## MoReS₃Se in P3m1, (0001)-plane biaxial strain: +0.5%
PBE+D3(BJ) results
N(E) within ~0.2 eV of E_F: 0.427 states/eV per atom
ΔE vs. the undeformed cell: 0.546 meV per atom
mean in-plane stress σ_∥ (positive = tensile): 0.867 GPa

## CoCu₃ in Pmmm
RPBE results
calculated band gap: 0.00 eV

## zinc-blende ZnSe
PET-OMat-S (machine-learned potential) results
volume per atom: 23.6 Å³ per atom
expt.: volume = 22.76 Å³/atom (diffraction)

## cubic WO₃, uniaxial strain ε = -1.2% along [111]
GGA-PBEsol results
remark: without LO-TO splitting
highest Γ-point phonon frequency: 594 cm⁻¹

## BaPbO3 in Imma, +2.4% biaxial strain in the (001) plane, other dimensions held
GGA-PBE results
remark: doubtful
ΔE vs. the undeformed cell: 11.33 meV per atom

## NiBi2SiO6 in R3
MACE-MPA-0 (machine-learned potential) results
c44: 60.08 GPa
ν_VRH: 0.281
isotropic aggregate V_P: 4.877 km/s
polycrystalline transverse sound velocity: 2.693 km/s
Debye temperature Θ_D from the average sound velocity: 394.6 K

## CdZnSc4O8 in F-43m
SevenNet-l3i5 (machine-learned potential) results
compression modulus: 139 GPa

## SnSi₂CGe₂ in P3m1, (0001)-plane biaxial strain: +2%
r²SCAN+SOC results
volume per atom: 20.1 Å³ per atom